{"compound": "TiO2", "space_group": "P3121", "system": "+1% uniaxial strain along [11-20]", "expt.": "unstrained TiO2 (P42/mnm): volume = 10.40 Å³/atom (diffraction)", "method": "DFT-r2SCAN", "atomic volume [Å³ per atom]": 19.7}
{"compound": "BaSrRu₂O₆", "space_group": "Amm2", "system": "+1.5% biaxial strain in the (100) plane, other dimensions held", "method": "DFT-PBE", "average nearest-neighbor distance ⟨d_NN⟩ [Å]": 2.145, "shortest O–neighbor distance in the first coordination shell [Å]": 1.955, "largest O–ligand distance in the first coordination shell [Å]": 2.095}
{"compound": "CaCl₂", "space_group": "Fm3̄m", "system": "+1% biaxial strain in the (001) plane", "expt.": "unstrained CaCl2 (Pnnm): band gap = 10.5 eV (single crystal, XPS and quantum yield)", "method": "AM05", "calculated band gap [eV]": 4.78}
{"compound": "PbSi₅C₅Sn", "space_group": "P3m1", "system": "at 2 GPa", "method": "DFT (LDA)", "remark": "doubtful", "DOS within ~0.4 eV of E_F [states/eV per atom]": 0.124}
{"compound": "WV₃O₈", "space_group": "Pmmm", "method": "PET-OMat-S (machine-learned potential)", "remark": "doubtful: it relaxed to a cell whose proportions differ from the given one's by over 8%", "B_0 [GPa]": 201}
{"compound": "Mo₂Re₂S₅Se₃", "space_group": "Pm", "system": "-0.8% uniaxial strain along [010]", "method": "PBE+D3(BJ)", "atomic volume [Å³ per atom]": 17.8}
{"compound": "SnGeSi₂N₄", "space_group": "I4̄", "system": "at 8 GPa", "method": "CHGNet 0.3.0 (machine-learned potential)", "remark": "doubtful: it relaxed to a cell whose proportions differ from the given one's by over 8%", "atomic volume [Å³ per atom]": 11.8}
{"compound": "WMoTe4", "space_group": "P21/m", "system": "+1.5% shear strain between [100] and [010]", "method": "PBE+D3(BJ)", "average nearest-neighbor distance ⟨d_NN⟩ [Å]": 2.735, "shortest W–neighbor distance in the first coordination shell [Å]": 2.715, "largest W–ligand distance in the first coordination shell [Å]": 2.871}
{"compound": "LiBi₈InTe₁₄", "space_group": "P2/m", "method": "PET-OMat-S+D3(BJ) (machine-learned potential)", "atomic volume [Å³ per atom]": 32.2}
{"compound": "YInGa4N6", "space_group": "Cm", "system": "+1.2% biaxial strain in the (010) plane", "method": "PET-MAD-S 1.6+D3(BJ) (machine-learned potential)", "elastic strain energy [meV per atom]": 3.278, "⟨σ_∥⟩ (tension positive) [GPa]": 3.408}
{"compound": "YSc₂AlN₄", "space_group": "P2/m", "system": "-4.5% uniaxial strain along [010]", "method": "DFT-PBEsol", "largest Sc–ligand distance in the first coordination shell [Å]": 2.301, "average strain perpendicular to the loading direction [%]": 1.188}
{"compound": "As₂Se₃", "space_group": "C2/m", "expt.": "As2Se3 (phase not stated): smallest direct gap = 2.0 eV (single crystal, 300 K, optical absorption)", "method": "HSE06@PBE", "calculated lowest direct band-gap energy E_dir [eV]": 1.118}